Within GGA-PBEsol, CsAuMnTe2 [Cmme] (spins parallel) is found to have a theoretical band gap of 0.3 eV.
rhombohedral zinc cyanamide (ZnCN<sub>2</sub>) [R-3m, #166] was studied in HSE, where its theoretical band gap equals 3.4 eV. Experiment gives ZnCN2 (I-42d) a band gap of 4.32 eV (indirect gap).
monoclinic Mo<sub>2</sub>As<sub>3</sub> [C2/m, #12] (+2% axial strain along [001] at fixed cross-section) was studied in HSE, where its theoretical band gap equals 0.0 eV.
Within HSE, CuAl6 [C2/m] is found to have a theoretical band gap of 0.0 eV.